{"compound": "CsKIn2F6", "space_group": "R3, #146", "system": "+1.6% biaxial strain parallel to (10-10)", "method": "r²SCAN", "remark": "doubtful", "directional harmonic mean hole mass ⟨1/mh*⟩⁻¹ [m_e]": 1.845}
{"compound": "BAl3N2P2", "space_group": "P3m1, #156", "method": "PBEsol", "volume per atom [Å³ per atom]": 14.1}
{"compound": "InGa3Al2As2Sb4", "space_group": "P1", "method": "MACE-MPA-0 (machine-learned potential)", "volume per atom [Å³ per atom]": 28.6}
{"compound": "C6H14S5", "space_group": "C2, #5", "system": "at p = 3 GPa", "method": "rVV10", "directional harmonic mean hole mass ⟨1/mh*⟩⁻¹ [m_e]": 1.364}
{"compound": "Hf4N3", "space_group": "C2/m", "system": "-1% biaxial strain in the (001) plane", "method": "r²SCAN", "lattice parameter a [Å]": 10.55, "unit cell dimension b [Å]": 3.171, "c-axis length [Å]": 5.554, "ρ [g/cm^3]": 13.74, "average nearest-neighbor distance [Å]": 2.220, "shortest N–neighbor distance in the first coordination shell [Å]": 2.208}
{"compound": "Pt3Pd4Cu", "space_group": "I4/mmm, #139", "system": "at p = 15 GPa", "method": "PBEsol+DMFT", "max. long-lived d moment (PM state) [μB]": 0.065, "largest instantaneous d-shell moment m_inst [μB]": 0.740, "QP mass enhancement": 1.056}
{"compound": "KInP2S7", "space_group": "C2, #5", "system": "at p = 2 GPa", "method": "evGW@r2SCAN", "calculated minimum direct energy gap [eV]": 4.074}
{"compound": "Pt3Cu4", "space_group": "R3m, #160", "method": "PBEsol", "formation enthalpy [eV per atom]": -0.08}
{"compound": "RhGe2", "space_group": "Fm-3m, #225", "method": "vdW-DF3-opt2", "single-crystal elastic constant C44 [GPa]": 15.97, "Voigt-Reuss-Hill Poisson ratio ν_VRH": 0.445, "longitudinal wave velocity of the polycrystalline aggregate [km s⁻¹]": 4.337, "polycrystalline transverse sound velocity [km s⁻¹]": 1.367, "elastic Debye temperature θD [K]": 180.1}
{"compound": "P3AsS6", "space_group": "P2_1/m, #11", "method": "r2SCAN+D3(BJ)", "remark": "doubtful: it includes the strain energy of another functional's geometry", "formation enthalpy [eV per atom]": -0.08}
{"compound": "In7GaP5Sb3", "space_group": "R3m, #160", "system": "+1.5% (0001) biaxial strain, out-of-plane dimension fixed", "method": "HSEsol", "strain energy [meV per atom]": 5.705, "direction-averaged in-plane stress σip (positive for tension) [GPa]": 2.131}
{"compound": "NaCa2Ga4", "space_group": "Immm, #71", "system": "-2.25% biaxial strain parallel to (100)", "method": "r²SCAN", "electronic DOS in a window of about ±0.2 eV centered on the Fermi energy [states/eV per atom]": 0.480, "direction-averaged in-plane stress σip (positive for tension) [GPa]": -0.997}
{"compound": "Mn3Ga", "space_group": "P6_3/mmc, #194", "system": "at p = 6 GPa", "method": "rSCAN", "remark": "not the ground state", "electronic DOS in a window of about ±0.2 eV centered on the Fermi energy [states/eV per atom]": 0.870, "degree of spin polarisation around EF [%]": -12.22, "largest atomic spin magnetic moment [μB]": 1.912, "experimental value": "Mn3Ga (I4/mmm) at ambient pressure: ordered moment = 2 μB (powder, for Mn, neutron diffraction)"}
{"compound": "Ni5Si", "space_group": "P-62m, #189", "method": "vdW-DF3-opt2", "electronic DOS in a window of about ±0.2 eV centered on the Fermi energy [states/eV per atom]": 1.212}
{"compound": "Pd2GeS6", "space_group": "C2/m, #12", "method": "PBEsol", "directional harmonic mean hole mass ⟨1/mh*⟩⁻¹ [m_e]": 1.087}
{"compound": "MgSn4S2Te3", "space_group": "I4/mmm", "method": "PBEsol", "softest optical mode frequency at q = 0 (negative if unstable) [1/cm]": -88.36}